1. Ta₃NbMo₂ [P4/mmm, no. 123]: HSE06 ΔHf -0.14 eV atom⁻¹
2. Ba₃OTe₂ [P3̄m1, no. 164]: SevenNet-0 (machine-learned potential) (remark: without LO-TO splitting) highest optical phonon frequency at Γ 193 1/cm
3. CaGe₂As₂ [C2/m, no. 12]: r²SCAN+rVV10 volume per atom 22.2 A^3/atom
4. NaLaSnO₄ [P4/nmm, no. 129]: SOGGA11 (remark: doubtful: it includes the strain energy of another functional's geometry) ΔHf -1.88 eV atom⁻¹
5. CoCd₂O₃ [Cc, no. 9]: optB86b-vdW (remark: not the ground state) net spin moment 0.51 μ_B/atom
6. LaZn₂P₂ [I4/mmm, no. 139]: MS-B86bl average DOS within approximately ±0.2 eV of the Fermi level 0.280 states/eV per atom
7. NaInSi [P4/nmm, no. 129], with the lattice vectors of NaAlSi: PBEsol mean nearest-neighbour (NN) spacing 2.764 Å, mean bond length between the In site and its 4 nearest neighbours 2.702 Å
8. LaYC4 [Cmmm]: RPA@r²SCAN (remark: doubtful: it includes the strain energy of another functional's geometry) ΔHf -0.28 eV atom⁻¹
9. Ca₂CuZn₃ [R3̄m, no. 166]: MACE-MPA-0 (machine-learned potential) bulk elastic modulus 51 GPa
10. AgSb₂ [P3̄m1, no. 164]: PBEsol ρλ product along [001] 11.35 10⁻¹⁶ Ω m²
11. Co₂FeAl [Fm3̄m, no. 225], under biaxial strain of -2% in the (001) plane: r2SCAN volume per atom 11.1 A^3/atom
12. Mn₃FeNi₂ [P4/mmm, no. 123], under biaxial strain of -1.5% in the (110) plane: PBEsol volume per atom 11.2 A^3/atom
13. Ba₂CaWO₆ (barium calcium tungsten oxide) [C2/m, no. 12]: r2SCAN volume per atom 14.8 A^3/atom [observed: Ba2CaWO6 (I4/m): volume = 14.76 Å³/atom (diffraction)]
14. Ag4Au2TaNbSe3S5 [Pm]: r2SCAN hole effective mass (harmonic mean over directions) 0.635 m_0, highest phonon frequency at q = 0 for the cell used in the calculation 389.2 1/cm, mixing energy relative to Ag₄Au₂TaNbS₈ and Ag₄Au₂TaNbSe₈ in the P4̄m2 structure -4.133 meV atom⁻¹
15. stannite Cu₂HgSnSe₄: HSE06 computed band gap 0.32 eV [observed: band gap = 0.17 eV (tetragonal)]
16. scheelite lutetium vanadate: HSE06 computed band gap 4.18 eV [observed: LuVO4 (I41/amd): band gap = 3.8 eV (single crystal)]